Calculated properties

At the MACE-MPA-0 (machine-learned potential) level, tetragonal CuAlO2 in I-42d, No. 122 (remark: without LO-TO splitting) shows a highest optical phonon frequency at Γ of 749 cm⁻¹. Experimentally, CuAlO2 (delafossite, R-3m) has a highest zone-centre phonon of 767 cm⁻¹ (powder, Raman spectroscopy).
According to r2SCAN meta-GGA, tetragonal SrCu2O2 in I41/amd, No. 141 ((100) plane strained biaxially by +3%, remaining dimensions unchanged) has a directional harmonic mean hole mass ⟨1/mh*⟩⁻¹ of 0.880 mₑ, an E_strained − E_unstrained of 16.47 meV/atom and an average in-plane stress (σxx + σyy)/2 (tensile > 0) of 5.759 GPa.
At the PET-OMat-S (machine-learned potential) level, tetragonal CoPd2Ni2 in I4mm, No. 107 shows a lowest optical phonon frequency at Γ (imaginary shown as negative) of 94.47 cm⁻¹.
At the DFT (PBEsol) level, diamond-cubic Ge in Fd-3m shows a V/N of 23 A^3/atom. Experiment gives it a volume of 22.63 Å³/atom (diffraction).
According to r2SCAN meta-GGA, rhombohedral MoNi3Ag4 in R3m, No. 160 (remark: doubtful) has a ΔHf of 0.3 eV per atom.
According to DFT-LDA, rhombohedral Ba2TlNbO6 in R-3, No. 148 has an elastic constant C11 of -120.7 GPa, an elastic constant C12 of 484.6 GPa, an elastic constant C13 of 106.9 GPa, an elastic constant C33 of 221.4 GPa and an elastic constant C44 of -159.2 GPa.
According to r2SCAN meta-GGA, tetragonal Ca3SnSe4 in P4/mmm, No. 123 has a shear modulus (VRH average) of 32.99 GPa, a VRH-averaged elastic modulus E of 81.76 GPa, an elastic constant C11 of 96.92 GPa, an elastic constant C12 of 42.50 GPa and an elastic constant C13 of 18.38 GPa.
According to DFT-LDA, orthorhombic C2Cl4N3P in Cmcm, No. 63 (-3% uniaxial deformation along [001], cell otherwise fixed) (remark: doubtful) has an electron effective mass of 4.73 mₑ.
According to r2SCAN meta-GGA, monoclinic Mn3AlTe6 in Pm, No. 6 has a DOS near EF (about ±0.2 eV) of 0.427 states/eV per atom, a spin polarization near the Fermi level of 49.16 % and a largest atomic spin magnetic moment of 3.837 μ_B.
At the PBEsol+DMFT level, rhombohedral CdLa2MnO6 in R-3, No. 148 shows a highest long-lived on-site d-electron moment in the paramagnetic (PM) phase of 2.960 μ_B and a max. instantaneous d moment of 3.163 μ_B.
At the HSE06 hybrid DFT level, Hg4ZnSeTe4 in Cm shows a computed VBM–CBM gap of 0.3 eV.
At the optB88-vdW level, trigonal TiSnTaS6 in P3m1, No. 156 (uniaxial strain ∥ [11-20]: -1%) shows a DOS near EF (about ±0.2 eV) of 0.305 states/eV per atom, an E_strained − E_unstrained of 0.809 meV/atom and a uniaxial stress (tension positive) of -1.376 GPa.
At the SevenNet-0 (machine-learned potential) level, Sr2ZrTaO6 in I4/m shows a V/N of 14 A^3/atom.
At the DFT-LDA level, hcp Al in P63/mmc (-1.6% uniaxial strain along [0001]) shows a computed VBM–CBM gap of 0.0 eV. In experiments on unstrained Al (Fm-3m), the band gap is 0 eV (a metal, no gap).
At the r2SCAN+D3(BJ) level, monoclinic V2ReS6 in Cm, No. 8 shows a V/N of 17 A^3/atom.
At the r2SCAN+D3(BJ) level, orthorhombic C2H6S2 in P212121, No. 19 shows a mass density of 1.398 g/cc, an avg. NN distance rNN of 1.192 Å, a unit-cell parameter a of 5.403 Å, a unit-cell parameter b of 7.101 Å, a unit cell dimension c of 11.66 Å and an average S-site bond length (first coordination sphere) of 1.345 Å.
At the r2SCAN meta-GGA level, tetragonal UCuBi2 in P4/nmm, No. 129 (remark: not the ground state) shows a DOS near EF (about ±0.2 eV) of 1.052 states/eV per atom, a spin polarization near the Fermi level of 74.18 % and a largest atomic spin magnetic moment of 2.577 μ_B.
According to revTPSS, hexagonal Hf6RuTeSe in P-6, No. 174 has a computed VBM–CBM gap of 0.0 eV.
At the HSE06+BSE level, Sr2Cu2MgO2Se2 in I4/mmm (at 8 GPa) shows a 589 nm refractive index with excitonic contributions included of 2.673.
At the r2SCAN meta-GGA level, orthorhombic Sr3C in Cmme, No. 67 (1 GPa) shows a longest Sr–neighbour distance in the first coordination sphere of 4.431 Å and a volume change of -6.799 %.
According to rev-vdW-DF2, orthorhombic W2MoReSe8 in Imm2, No. 44 ((010) plane strained biaxially by +3%, remaining dimensions unchanged) has a DOS near EF (about ±0.4 eV) of 0.281 states/eV per atom, an E_strained − E_unstrained of 19.88 meV/atom and an average in-plane stress (σxx + σyy)/2 (tensile > 0) of 4.736 GPa.
At the DFT (PBEsol) level, tetragonal Ni5Co2Sn in I4/mmm, No. 139 (2.5 GPa) shows a V/N of 11 A^3/atom.
At the HSE06 hybrid DFT level, tetragonal Ti5TaSb2 in P-4m2, No. 115 shows a computed VBM–CBM gap of 0.0 eV.
According to HSE06 hybrid DFT, cubic LaPd4Ag in F-43m, No. 216 has a V/N of 18 A^3/atom.